DFT-r2SCAN predicts that VRuAs (P4/nmm) has a largest site-resolved magnetic moment of 1.64 μ_B, a net magnetization of 0.00 T, an absolute spin polarisation at the Fermi level of 0.0 % and an energy change from FM to the most stable non-FM ordering of -87.4 meV per magnetic atom.

r2SCAN+U predicts that FeVO₄ (iron(III) vanadate) (P31c) has a largest site-resolved magnetic moment of 3.78 μ_B, a net magnetization of 0.00 T and an energy change from FM to the most stable non-FM ordering of -18 meV per magnetic atom. In experiments on FeVO4 (P-1), the ordered moment is 4.51 μB (for Fe, the largest of three sites, along the ellipse's major axis, at 2 K, by neutron diffraction).

DFT-r2SCAN gives CuAl₂Si₄O₁₂ (C2) (remark: the magnetic order is undecided) a largest site-resolved magnetic moment of 0.67 μ_B, a net magnetization of 0.00 T and an energy change from FM to the most stable non-FM ordering of 0.0 meV per magnetic atom.

DFT-r2SCAN gives KMn₂SbTe (I4mm) a largest site-resolved magnetic moment of 4.19 μ_B, a net magnetization of 0.00 T and an energy change from FM to the most stable non-FM ordering of -333 meV per magnetic atom.